DFT results

| crystal | symmetry | case | functional | remark | result | expt. |
|---|---|---|---|---|---|---|
| hexagonal Pd2Si | - | -2.4% [1-100] uniaxial strain | PET-MAD-S 1.6 (machine-learned potential) | - | mean atomic volume 14.1 Å3/atom | unstrained Pd2Si (P-62m): volume 13.94 Å³/atom (diffraction) |
| Br1 Nb1 Sb1 | P-6m2 | biaxially strained by +1% in the (0001) plane, cell otherwise fixed | rev-vdW-DF2 | - | average nearest-neighbor distance 2.794 Å; min. Br–1NN distance 2.687 Å; maximum first-shell bond length around bromine 2.687 Å | - |
| Cl1 Cr1 P1 | - | two-dimensional crystal, uniaxial strain εyy = +3%, y in-plane and ⊥ shortest lattice vector | WC | doubtful | electron affinity χ 5.39 eV | - |
| trigonal Te | P3121 | -2.25% uniaxial strain along [11-20], other dimensions held | PET-OMAD-S (machine-learned potential) | without LO-TO splitting | maximum zone-center phonon frequency (no LO-TO splitting) 121 cm-1 | unstrained Te (crystalline tellurium, P3121): highest zone-centre phonon 142 cm⁻¹ (Raman scattering) |